First-principles data

Compound; Symmetry; Case; Theory; Computed smallest direct gap [eV]; experiment
ordered AgGaS0.5Te1.5; C2; -; DFT-r2SCAN; 0.896; -
RbClF; I4/mmm; on the lattice of KClF; DFT-HSE06; 4.891; -
Sr2SH2; P-3m1; on the lattice of Ba2SH2; r2SCANh; 4.165; -
BaAg2O2; I41/amd; -; EV93; 2.047; -
Mg2YSbO6; R-3; on the lattice of Mg2BiSbO6; DFT-HSE06; 5.364; -
MgSnS2; P63mc; -; r2SCAN+rVV10+SOC; 2.037; -
3R-MoSe2; -; -; HSE06+D3; 2.020; MoSe2 (2H, P63/mmc): smallest direct gap 1.6 eV
ZnAs2; Pna21; on the lattice of ZnP2; DFT-HSE06; 2.231; unstrained ZnAs2 (P21/c): band gap 1.05 eV (a direct gap, at an unstated temperature, from exciton absorption spectra)
TiGeO4; I-4m2; +2% biaxial strain in the (001) plane; M06; 4.769; -
TlYS2; R3m; on the lattice of CsYS2; DFT-HSE06; 3.418; -
monoclinic Cu2GeS3; Cc; +0.75% biaxial strain in the (001) plane; TASK; 0.708; unstrained Cu2GeS3 (Cc): band gap 1.59 eV (exciton photoluminescence)
Y2CBr2; R-3m; -; HSE06+D3; 1.706; -